Experiment gives NbAs2 (C2/m) a volume of 18.01 Å³/atom (295 K, diffraction). When NbAs2 (C2/m) is calculated with r²SCAN, the volume is 18.2 Å³/atom. We ran r²SCAN on Na₂CdSiO₄ (Pmn2₁) and found that its electronic permittivity is 2.78, its lowest optical vibration at Γ is 64 cm⁻¹, its highest vibration at Γ, with the longitudinal shift is 967 cm⁻¹ and its mean frequency of the polar vibrations is 252 cm⁻¹. When TaSbAs (C2/m) is calculated with PBEsol, fully quasi-harmonic, the mean linear thermal expansion at 300 K in the full quasi-harmonic approximation by PBEsol is 7.8 10⁻⁶/K. When Ruddlesden–Popper Li₂SrNb₂O₇ (I4/mmm) is calculated with a calculation of effective masses (r2SCAN on HSE06's structure, without spin-orbit coupling) (remark: or more), the electron mass in the heaviest direction is 50 mₑ. We ran r²SCAN on TaVH4 (I41/amd) and found that its volume is 7.1 Å³/atom. We ran r2SCAN+rVV10, averaged at 300 K on V2O5 (P4/nmm) and found that its mean hole mass is 2.17 mₑ. We ran r²SCAN on delafossite copper(I) aluminate (R-3m) and found that its net magnetic moment is 0.00 μB/atom. We ran r²SCAN on BaAu₄Sb₂ (R-3m) and found that its net magnetic moment is 0.00 μB/atom. When lutetium oxide iodide (P4/ncc) is calculated with r2SCAN+rVV10, the formation energy is -2.94 eV/atom. We ran HSE06 on calcium dioxide (C2/c) (remark: without LO-TO splitting) and found that its highest zone-center phonon frequency is 961 cm-1. We ran HSE06 on Cu₆GeWS₈ (F-43m) and found that its calculated least direct gap is 1.68 eV. We ran HSE06 on Ba₃GeO (P6₃/m) and found that its net magnetic moment is 0.00 μB/atom. When Pt₃Ga (P4/mbm) is calculated with r²SCAN, the density is 18.07 g/cm³, the energy above competing phases is -36 meV/atom and the states at Fermi level is 0.57 per eV per atom. We ran a learned potential, harmonic, on a structure that the potential relaxed and DFT didn't on Cs₃TaS₄ (I-43m) and found that its lowest optical phonon at Γ (negative if imaginary) by a learned potential is 35 cm⁻¹, its highest phonon at Γ without the LO shift by a learned potential is 423 cm⁻¹, its lowest phonon among the waves that double the cell (negative if imaginary) by a learned potential is -29 cm⁻¹, its most imaginary phonon (negative, or 0 if there is none) by a learned potential is -29 cm⁻¹ and its top of the phonon spectrum by a learned potential is 425 cm⁻¹. When RbPt₂B₂ (C2/m) is calculated with r²SCAN, the net magnetic moment is 0.00 μB/atom. We ran HSE06 on TaNbB₂O₈ (I-4m2) and found that its calculated least direct gap is 4.60 eV.